First-principles data

We ran HSEsol on Al3PAs2 [P3m1] (with the lattice vectors of Ga3PAs2) and found that its calculated minimum direct energy gap is 3.017 eV. We ran PBE on Ga2AlPAs2 [I-4m2] and found that its v_t (polycrystal) is 3.201 km s⁻¹ and its Debye temperature Θ_D from the average sound velocity is 373.1 K. When Ga3PAs2 [Cm] (uniaxial strain ε = -1% along [010]) is calculated with MACE-MPA-0 (machine-learned potential), the elastic strain energy is 0.748 meV atom⁻¹ and the uniaxial stress (tension positive) is -1.059 GPa. We ran PET-MAD-S 1.6 (machine-learned potential) on NaSbF4 [R-3m] and found that its single-crystal elastic constant C44 is 29.39 GPa. When KH2PO3S [Cm] (+3% biaxial strain in the (100) plane) is calculated with PBE, the elastic strain energy is 2.337 meV atom⁻¹ and the half-trace of the in-plane stress tensor (compression negative) is 0.765 GPa. We ran PET-OMAD-S (machine-learned potential) on Na3PAs2Br2 [Fmm2] and found that its lowest zone-centre optic mode frequency (negative when imaginary) is -62.43 1/cm. When ScI2 [Fm-3m] is calculated with r²SCAN, the formation energy from the elements is -1.0 eV per atom. We ran PBEsol on CdHgZn2Te4 [R3m] (remark: doubtful: the gap is so narrow that the bands may be inverted) and found that its hole effective mass (harmonic mean over directions) is 0.072 mₑ. We ran GFN1-xTB (tight binding) on B4N3P [Imm2] and found that its lowest zone-centre optic mode frequency (negative when imaginary) is -321.6 1/cm. When In3GaH12 [R-3m] is calculated with SevenNet-0 (machine-learned potential), the shear modulus (VRH average) is 14.92 GPa, the VRH Young's modulus is 36.15 GPa, the single-crystal elastic constant C11 is 40.77 GPa, the single-crystal elastic constant C12 is 10.49 GPa, the single-crystal elastic constant C13 is 8.78 GPa and the single-crystal elastic constant C33 is 50.74 GPa. When MoGa4 [Immm] (at 2 GPa) is calculated with PBEsol, the lattice constant a is 3.821 Å, the lattice parameter b is 5.880 Å, the c-axis lattice parameter is 7.372 Å, the volumetric mass density is 7.516 g cm⁻³, the nearest-neighbor distance averaged over all atoms is 2.429 Å and the shortest Mo–neighbor distance in the first coordination shell is 2.801 Å. We ran WC on Cs2NaYCl6 [Fm-3m] and found that its cell volume per atom is 30 Å³ per atom. As measured, it has a volume of 30.97 Å³/atom (diffraction). We ran PBE on akimotoite (MgSiO3) [R-3] (-3% biaxial strain in the (0001) plane) and found that its conduction-band effective mass is 0.41 mₑ. When Ni3GeSi [Cmcm] (+3% shear deformation between [001] and [100]) is calculated with PBEsol, the nearest-neighbor distance averaged over all atoms is 2.310 Å, the shortest Ni–neighbor distance in the first coordination shell is 2.291 Å and the first-shell Ni bond distance (max.) is 2.644 Å. When Al [Fm-3m] is calculated with PBE+D3, the v_t (polycrystal) is 3.620 km s⁻¹ and the Debye temperature Θ_D from the average sound velocity is 478.0 K. Experiment gives it a transverse speed of sound of 3.08 km/s (293 K, isotropic solid) and a Debye temperature of 426 K (calorimetric, limit T to 0 K). When CoAuIn2 [Cmmm] is calculated with PBE, the cell volume per atom is 21 Å³ per atom.